First-principles data

Task: estimate the the learned potential PET-OMATPES, at its own relaxed structure and not DFT's result for NiO6PtRh2 (R3, no. 146).
Answer: mean atomic volume of the MLFF-optimized structure 10.52 A^3/atom, MLIP formation energy (MLIP-relaxed structures) -0.836 eV atom⁻¹ and MLIP energy above competing phases (MLIP-relaxed structures) 84 meV per atom

Task: estimate the PBE result for AsNb (I4_1md, no. 109).
Answer: compression modulus 162 GPa
As measured, AsNb (I41md) has a bulk modulus of 179.6 GPa (tetragonal, powder, 300 K, high-pressure XRD).

Task: estimate the PBEsol result for As2Ba3O8 (R-3m, no. 166).
Answer: mean atomic volume 15 A^3/atom
When As2Ba3O8 (R-3m) is measured, the volume is 15.63 Å³/atom (diffraction).

Q: What does r2SCAN+rVV10 give for Cs3O18Sb5Zn4 (C2, no. 5)?
A: The shear modulus G is 22.5 GPa and the Young's modulus of elasticity is 59.5 GPa.

Q: What does r2SCAN0 give for BeF3Li (Pnma, no. 62)?
A: The magnetic moment is 0.0 μ_B/atom.

Task: estimate the DD-r2SCANH with spin-orbit coupling result for zinkosite (O4SZn).
Answer: DD-r2SCANH minimum direct gap minus fundamental gap 0.09 eV

Task: estimate the PBEsol against the same mixture result for B2CV2 (R-3m, no. 166) (compare: mixture).
Answer: PBEsol energy relative to the mixture of competing phases 81 meV per atom

Q: What does r2SCAN+rVV10 give for Cl4O2Rb3Sb (P4/mbm, no. 127)?
A: The heat of formation is -1.9 eV atom⁻¹.

Q: What does r2SCAN give for BC2ISr (P2_1, no. 4)?
A: The magnetic moment is 0.0 μ_B/atom.

Task: estimate the PBE result for FeRu3Sn2 (P-3m1, no. 164).
Answer: highest magnetic moment on any atom 3.19 μ_B, saturation magnetization 0.00 T, unsigned degree of spin polarisation at EF 0.0 % and FM stabilisation energy against the most favourable competing order -22 meV per magnetic atom

Task: estimate the r2SCAN result for a (111) slab of Ru2Y (Fd-3m, no. 227).
Answer: work function 2.8 eV

Task: estimate the r2SCAN result for Cl2LiNa (P4_12_12, no. 92).
Answer: magnetic moment 0.0 μ_B/atom